{"compound": "argutite (GeO2)", "method": "PBE0", "calculated VBM–CBM gap [eV]": 4.66, "measured": "band gap = 4.68 eV (rutile, 10 K, optical absorption)"}
{"compound": "trigonal Al2NP", "space_group": "P3m1", "system": "-4.5% (0001) biaxial strain", "method": "optB88-vdW", "calculated VBM–CBM gap [eV]": 0.00}
{"compound": "InAlO3", "space_group": "R32", "system": "+1.5% uniaxial strain along [0001]", "method": "HSE06@PBE", "calculated VBM–CBM gap [eV]": 4.15}
{"compound": "CsCl-type CsBr", "space_group": "Pm-3m", "method": "PBE", "calculated VBM–CBM gap [eV]": 4.26, "measured": "band gap = 7.3 eV"}
{"compound": "tetragonal ordered PbHf0.5Ti0.5O3", "space_group": "P4/mmm", "method": "WC", "calculated VBM–CBM gap [eV]": 1.66}
{"compound": "rock salt AgCl", "space_group": "Fm-3m", "method": "HSE06@PBE", "calculated VBM–CBM gap [eV]": 2.35, "measured": "band gap = 3.33 eV"}
{"compound": "trigonal HfO2", "space_group": "P-3m1", "system": "strained +5.4% in shear between [11-20] and [0001]", "method": "GW (G₀W₀@PBE)", "calculated VBM–CBM gap [eV]": 6.31, "measured": "unstrained HfO2 (amorphous): band gap = 5.7 eV (electron energy loss spectroscopy)"}
{"compound": "orthorhombic ordered In0.5Ga0.5P0.75Sb0.25", "space_group": "Cmm2", "method": "PBE+D3(BJ)", "remark": "doubtful: so small a gap may close between the k-points", "calculated VBM–CBM gap [eV]": 0.10}
{"compound": "monoclinic LaLuO8Ta2", "space_group": "P2", "method": "r2SCAN", "calculated VBM–CBM gap [eV]": 4.47}
{"compound": "orthorhombic Ge2N4Sn", "space_group": "Imma", "method": "PBEsol", "calculated VBM–CBM gap [eV]": 0.72}
{"compound": "tetragonal Cl3NbO", "space_group": "P4_2/mnm", "system": "-3.6% equibiaxial strain in (001), other strain components zero", "method": "PBE0", "calculated VBM–CBM gap [eV]": 4.31}
{"compound": "Al3SbAs2", "space_group": "P3m1", "system": "+4.5% shear strain between [11-20] and [1-100]", "method": "GW (G₀W₀@LDA)", "calculated VBM–CBM gap [eV]": 0.74}